First-principles data

At the r²SCAN+D3(BJ) level, a neutral In-on-Al antisite in In2GaAlP4 in I-4 (32-atom cell, from the pure elements) (remark: doubtful: it includes the strain energy of another functional's geometry) shows a formation energy of 0.87 eV.

At the GGA-PBEsol level, a Bi dopant on a Pb site in C$_2$HgPbTi$_4$ in P$\bar{6}$m2 (1-in-4 replacement) shows a density of states within about 0.4 eV of the Fermi energy of 0.524 states/eV per atom.

Experiment gives bulk MgO (rock salt, Fm-3m) a band gap of 7.7 eV. At the HSE03 level, the (110) surface of MgO in Fm-3m (22.5 Å film) shows a calculated smallest direct gap of 3.239 eV.

According to PBE+D3(BJ), the (100) surface of Hg2ZnSeTe2 in Imm2 (8.8 Å film) has a calculated bandgap of 0.72 eV.

According to SevenNet-l3i5 (machine-learned potential), ordered Sb$_2$S$_{1.5}$Te$_{1.5}$ in C2/m has a heat of formation of -0.16 eV atom⁻¹.

At the GGA-PBE level, the (11$\bar{2}$0) surface plane of Si$_2$Sn in P3m1 (film thickness: 6.2 Å, termination: H) shows a calculated smallest direct gap of 1.476 eV.

At the r²SCAN level, Ge$_3$Nb in Pm$\bar{3}$n shows a density of states within about 0.4 eV of the Fermi energy of 0.880 states/eV per atom.

At the optB88-vdW level, BaO$_2$S$_2$SrZn$_2$ in Amm2 shows a volume of 19.0 Å³/atom.

At the PBE+D3(BJ) level, S substituting for Se (site 2 of 3) in BiSb3Se3Te3 in Cm (1 in 9) shows a lattice constant a of 7.224 Å, a b of 4.169 Å, a length of lattice vector c of 19.42 Å, an average bond length at the dopant site (3 nearest neighbors) of 2.704 Å and a relative variation of the volume per atom of -0.550 %.

At the SCAN level, Cd$_5$PbS$_3$Se$_2$Te in Cm (remark: doubtful: it includes the strain energy of another functional's geometry) shows a heat of formation of -0.61 eV atom⁻¹.

As measured, MnS (F-43m) has a volume of 21.95 Å³/atom (diffraction). At the PET-OMat-S (machine-learned potential) level, manganese monosulfide in I4/mmm shows a volume of 15.4 Å³/atom.

According to DFT-LDA, ordered Cs$_{0.2}$K$_{0.8}$ in C2/m has a lattice constant a of 21.37 Å, a b of 7.271 Å, a length of lattice vector c of 4.540 Å, a volumetric mass density of 1.373 g/cm^3, an avg. NN distance r$_{NN}$ of 4.359 Å and a conventional-cell β of 97.32 degrees.

According to DFT-LDA, the (11$\bar{2}$0) surface plane of AlN$_2$Nb in R$\bar{3}$m (t$_{film}$ = 8.7 Å) has a density of states within about 0.2 eV of the Fermi energy of 0.206 states/eV per atom.

At the HSE06@PBE level, a sheet of In2SeS in P63mc (1 layer) shows a calculated smallest direct gap of 2.591 eV.

According to r²SCAN+rVV10, a sheet of Fe2PCl in P4mm (1 layer) (remark: doubtful) has a heat of formation of 0.21 eV atom⁻¹.

At the GGA-PBE level, the (010) surface of ZrTiW2N2 in Amm2 (3.5 Å film) shows an avg. NN distance r$_{NN}$ of 2.051 Å, a height difference between the highest and lowest nuclei in the film of 2.594 Å and a separation of the closest pair of atoms of 2.003 Å.

Experiment gives Lu (P63/mmc) a work function of 3.3 eV (experimental value quoted from Michaelson's 1977 compilation). According to r²SCAN, the (0001) surface plane of hexagonal close-packed lutecium (t$_{film}$ = 10.9 Å) has an electron work function of 3.45 eV.

Experiment gives CrSb2 (Pnnm) an ordered moment of 1.94 μB (marcasite/loellingite type, for Cr, 4 K, neutron diffraction). According to HSE, chromium diantimonide in Pnnm (remark: not the ground state) has a largest on-site spin moment of 3.371 μB.

When PbTe (cubic, Fm-3m) is measured, the electron affinity is 4.6 eV (298 K). At the vdW-DF-cx level, the (001) surface plane of rocksalt lead monotelluride (t$_{film}$ = 9.6 Å) shows a CBM depth below vacuum of 3.82 eV.

According to GGA-PBEsol, a neutral Si self-interstitial in CGeSiSn in P3m1 (simulation box of 36 atoms) has a max. displacement of host atoms of 0.298 Å.

At the MACE-MPA-0 (machine-learned potential) level, MoNb$_2$Si$_8$Ti in C222 shows a compression modulus of 197 GPa.

At the PBE+D3 level, the (11$\bar{2}$0) surface plane of Al$_3$As$_2$P in P3m1 (t$_{film}$ = 6.0 Å) shows a calculated smallest direct gap of 0.456 eV.

At the WC level, the (11-20) surface of InBP2 in R3m (3.7 Å film) shows a γ$_{surf}$ of 0.29 J/m².

At the GGA-PBE level, the (100) surface of AlBP2 in C2/m (11.8 Å film) shows a density of states within about 0.2 eV of the Fermi energy of 0.251 states/eV per atom.